Computed values

crystal, symmetry, system, observed, theory, remark, volume [Å³/atom]
BaCaNb2O6, "P4/mmm, no. 123", -3% biaxial strain in the (001) plane, -, revPBE, -, 13.2
silver tetrafluoroaurate, "I4/mcm, no. 140", +1% biaxial strain in the (001) plane, unstrained AgAuF4 (I4/mcm): volume = 15.12 Å³/atom (diffraction), r2SCAN, -, 14.7
AgAlTe2, I-42d, -, volume = 29.31 Å³/atom (diffraction), PBE, -, 31.4
ordered Ti0.5Zr0.5O2, "Pmmn, no. 59", -, -, PBE, -, 10.9
trigonal selenium, -, -0.75% uniaxial strain along [11-20], unstrained Se (P3121): volume = 27.26 Å³/atom (diffraction), r2SCAN+rVV10, doubtful: it relaxed to a cell whose proportions differ from the given one's by over 8%, 26.8
ordered InP0.5As0.5, "P-4m2, no. 115", -, -, GFN1-xTB (tight binding), -, 27.2
MgZn5O6, "C222, no. 21", -3% uniaxial strain along [001], -, PBEsol, -, 11.8
MnP-type platinum silicide, -, +1% uniaxial strain along [100], unstrained PtSi (Pnma): volume = 14.79 Å³/atom (diffraction), PET-OMAD-S (machine-learned potential), -, 14.9
copper antimony ditelluride, "Pmn21, no. 31", -, -, PBE+D3(BJ), -, 24.3
BaCaSn2O6, "P4/mmm, no. 123", -, -, SevenNet-0 (machine-learned potential), -, 14.1
silicon carbide, "P3m1, no. 156", -, "SiC (51-layer polytype, R3m): volume = 10.34 Å³/atom (diffraction)", LDA, -, 10.6
VNbSe4, Cmmm, -, -, PBEsol, -, 21.2